Simulation summary

Calculations on the point defect N_O (site 5 of 6) in La3YO6 in Cm (8.33% N doping) with GGA-PBEsol (remark: doubtful) yield a highest spin moment of any atom of 0.451 μ_B.
With PBEsol+D3(BJ), we obtain for the point defect V_Si^{×} (4-fold site) in Si4N4SO in Cm (30 atoms per supercell) a highest spin moment of any atom of 0.337 μ_B.
Calculations on K2NiO2 in I4/mmm with PBE+U yield a highest spin moment of any atom of 1.526 μ_B.
With r²SCAN, we obtain for Ba4Sn2TiRuO12 in I4/mmm a highest spin moment of any atom of 1.466 μ_B.
Calculations on the point defect Zn_In in Cu3In2AlO6 in C2/m (on 1 of 6 sublattice sites) with GGA-PBEsol yield a highest spin moment of any atom of 0.102 μ_B.
With GGA-PBE, we obtain for a neutral H interstitial in WO3 in Pm-3m (32-atom cell) (remark: doubtful) a highest spin moment of any atom of 0.818 μ_B.
With GGA-PBE, we obtain for a LiFeF4(100) slab in Cmmm (9.7 Å slab) (remark: not the ground state) a highest spin moment of any atom of 4.027 μ_B.
Calculations on the (100) surface of YMnSi in P4/nmm (3.9 Å film) with GGA-PBEsol yield a highest spin moment of any atom of 1.986 μ_B.
With WC, we obtain for K6MnO4 in P6_3mc a highest spin moment of any atom of 4.087 μ_B.
With r²SCAN0, we obtain for CoNi2Cl5Br in Cm a highest spin moment of any atom of 2.707 μ_B.
Calculations on the point defect O_F in InHF2 in P4/mmm (12.5% O doping) with GGA-PBE (remark: doubtful) yield a highest spin moment of any atom of 0.718 μ_B.
With r²SCAN+rVV10, we obtain for an ultrathin sheet of MnBi2Te4 in R-3m (1-layer slab) (remark: not the ground state) a highest spin moment of any atom of 4.421 μ_B.
With r²SCAN+rVV10, we obtain for an ultrathin sheet of Ni2Cl3Br in C2/m (1-layer slab) a highest spin moment of any atom of 1.568 μ_B.
With r²SCAN, we obtain for CdCr2Se4 in I4_1/amd a highest spin moment of any atom of 3.167 μ_B.
With LDA, we obtain for MnFeB8 in P2/m a highest spin moment of any atom of 0.478 μ_B.
With LDA, we obtain for a hexagonal Gd2O3(0001) slab in P-3m1 (11.5 Å slab) a highest spin moment of any atom of 6.777 μ_B.
Calculations on the point defect Fe_Ti in Ruddlesden–Popper Sr3Ti2O7 in I4/mmm (on 1 of 4 sublattice sites) with vdW-DF-C09 (remark: doubtful) yield a highest spin moment of any atom of 1.620 μ_B.
Calculations on Fe2TeSO8F2 in C2 with r²SCAN (remark: not the ground state) yield a highest spin moment of any atom of 3.974 μ_B and a mixing enthalpy with respect to C2/c FeTeO4F and C2/c FeSO4F of 12.88 meV per atom.
Calculations on hexagonal CsNiF3 with GGA-PBE yield a highest spin moment of any atom of 1.643 μ_B. Experiment gives it an ordered moment of 2.26 μB (for Ni, neutron diffraction).
With PBE+U, we obtain for LaBi2FeO6 in R3 a highest spin moment of any atom of 3.886 μ_B.
With r²SCAN, we obtain for the (111) surface of vacancy-ordered double perovskite Cs2MoCl6 in Fm-3m (6.1 Å film) a highest spin moment of any atom of 1.379 μ_B.
Calculations on Ga15FeSe16 in P3m1 with optB88-vdW yield a highest spin moment of any atom of 2.886 μ_B.
With r²SCAN, we obtain for CdMnCl4 in C2/m a highest spin moment of any atom of 4.432 μ_B.
With r²SCAN, we obtain for an ultrathin sheet of InCr3O4Cl4 a highest spin moment of any atom of 2.491 μ_B.
With r²SCAN, we obtain for Li2Mn3NbO8 in C2/m a highest spin moment of any atom of 3.354 μ_B.
With r²SCAN, we obtain for the point defect O_As in a sheet of BAs (on 1 of 16 sublattice sites) a highest spin moment of any atom of 0.069 μ_B.
Calculations on the point defect V_Cl^{×} (site 2 of 2) in K4Cl3Br in R-3m (32-atom supercell under +1% (0001) biaxial strain ({111} of the parent cubic lattice)) with GGA-PBE yield a highest spin moment of any atom of 0.186 μ_B.
Calculations on Cu3RhCo2Al6 in Cmmm with WC (remark: doubtful) yield a highest spin moment of any atom of 0.002 μ_B.
Calculations on O substituting for N (site 3 of 5) in W4CrN5 in Amm2 (20% O) with r²SCAN (remark: doubtful: differences from other cells or methods may come from unequal k-meshes, smearings or other settings) yield a highest spin moment of any atom of 2.845 μ_B.
With r²SCAN, we obtain for the point defect V_Zn^{×} in rock-salt ZnO in Fm-3m (54 atoms per supercell) a highest spin moment of any atom of 0.092 μ_B.
With GGA-PBEsol, we obtain for the (11-20) surface of EuGeN2 in P3m1 (3.5 Å film) a highest spin moment of any atom of 6.493 μ_B.
With r²SCAN, we obtain for cubic perovskite KMnF3 in Pm-3m a highest spin moment of any atom of 4.629 μ_B. In experiments on it, the ordered moment is 5.1 μB (perovskite, for Mn, neutron diffraction).